Simulation summary

When C4H10Se (P1) (+1.5% biaxial strain in the (010) plane, other dimensions held) is calculated with r²SCAN (remark: doubtful), the average electron effective mass is 1.04 mₑ.
We ran PET-OMat-S+D3(BJ) (machine-learned potential) on C₇H₆N₄S (P1̄, triclinic) (at a pressure of 1 GPa) (remark: without LO-TO splitting) and found that its highest Γ-point phonon frequency is 3084 cm⁻¹.
When Ga₂HfMgO₆ (R3, rhombohedral) is calculated with rSCAN (remark: doubtful), the orientationally averaged effective hole mass (harmonic average) is 2.272 mₑ.
When BaO₆Sr₅ (C2/m, monoclinic) is calculated with rigid-ion Morse (force field), the volume is 17.6 Å³ per atom.
When W2V2STe7 (P3m1) is calculated with PBEsol+DMFT, the calculated E_g is 0.00 eV.
When C₂Cl₄N₃P (Cmcm, orthorhombic) is calculated with DD-RSH-CAM, the calculated minimum direct band gap is 7.340 eV.
We ran PBEsol on BK₃P₂ (C2/c, monoclinic) and found that its formation energy from the elements is -0.37 eV per atom.
We ran rigid-ion Morse (force field) on O₃Sc₂ (Pbca, orthorhombic) (+3.6% equibiaxial strain in (100)) and found that its volume is 12.1 Å³ per atom. Experiment gives unstrained O3Sc2 (Ia-3) a volume of 11.92 Å³/atom (diffraction).